Simulation summary

β-TaNO (space group P21/c); r²SCAN; lowest ω_opt(Γ) (< 0 if imaginary): 129.7 1/cm; orientation-averaged phonon thermal conductivity at room temperature: 24.41 W/mK; mean phonon thermal conductivity κ_ph at room temperature, excluding phonon-isotope scattering: 24.43 W/mK
rhombohedral AuIn2Ag2Sb (gold indium silver antimonide) (space group R-3m); optPBE-vdW; average volume per atom: 25.1 Å^3/atom
Rh3Cd2Sb (space group P-3m1), on the lattice of Rh3Zn2Sb; HSE06; density of states within about 0.2 eV of the Fermi energy: 0.384 states/eV per atom
CaAg2SiSeS3 (space group P1); MACE-MPA-0 (machine-learned potential) (remark: doubtful: it relaxed to a cell whose proportions differ from the given one's by over 8%); G_H: 9.67 GPa; E_Hill: 26.62 GPa; largest normal-mode wavenumber at the simulation cell's Brillouin-zone center: 476.1 1/cm; mixing enthalpy with respect to I222 CaAg2SiSe4 and I222 CaAg2SiS4: 5.198 meV per atom; ν (Hill average): 0.377; longitudinal sound speed in the polycrystalline material: 3.371 km s⁻¹
rhombohedral ordered Ga0.6Al0.4P0.2Sb0.8 (space group R3m); r²SCAN; density of states within about 0.2 eV of the Fermi energy: 0.032 states/eV per atom
monoclinic ordered Sn0.875Ge0.125 (space group Cm), external pressure of 2 GPa; PBEsol; density of states within about 0.2 eV of the Fermi energy: 0.082 states/eV per atom
W2Nb (space group Cmmm); r²SCAN; density of states within about 0.2 eV of the Fermi energy: 0.417 states/eV per atom; directionally averaged bare plasma frequency: 7.325 eV; orientation-averaged ρλ product: 8.626 10⁻¹⁶ Ω m²
tetragonal TiFe4S4 (titanium iron sulfide) (space group I4/m); PBEsol; average volume per atom: 12.9 Å^3/atom
cubic Mg-Hf-Ir-Rh compound MgHfIrRh (space group F-43m); BEEF-vdW; lowest ω_opt(Γ) (< 0 if imaginary): 146.8 1/cm
monoclinic zirconium(IV) oxide (ZrO2) (space group C2/m); HSE06; calculated band gap E_g: 5.68 eV; vs experimental value: ZrO2 (phase not stated): band gap 5.8 eV
orthorhombic Mg-Pd-Zn compound MgPdZn (space group Amm2); r²SCAN; e-ph coupling constant: 0.266; electron MFP at room temperature: 16.45 nm
rhombohedral CaZnSe2 (calcium zinc selenide) (space group R-3m); SG4; Debye temperature Θ_D from the average sound velocity: 270.9 K
LiLuC2O6 (space group R-3); r2SCAN+D4; lowest ω_opt(Γ) (< 0 if imaginary): 104.2 1/cm; average electronic part of the relative permittivity: 2.894; isotropically averaged refractive index n(λ → ∞): 1.701; birefringence Δn (n_e − n_o): -0.215
CaTiO3 (space group Imma); r²SCAN; average volume per atom: 11.2 Å^3/atom; vs experimental value: CaTiO3 (Pnma): volume 11.18 Å³/atom (diffraction)
rhombohedral Ga4AlN2As3 (space group R3m), +1% biaxial strain parallel to (0001), zero out-of-plane strain; LDA; density of states within about 0.2 eV of the Fermi energy: 0.113 states/eV per atom; strain energy per atom: 2.230 meV per atom; ⟨σ_∥⟩ (tension positive): 1.994 GPa
tetragonal ordered AlP0.8As0.2 (space group I-4m2), external pressure of 1 GPa; PBEsol; lowest ω_opt(Γ) (< 0 if imaginary): 82.91 1/cm; orientation-averaged phonon thermal conductivity at room temperature: 40.06 W/mK; phonon thermal conductivity perpendicular to the c-axis at room temperature: 46.75 W/mK; mean phonon thermal conductivity κ_ph at room temperature, excluding phonon-isotope scattering: 40.06 W/mK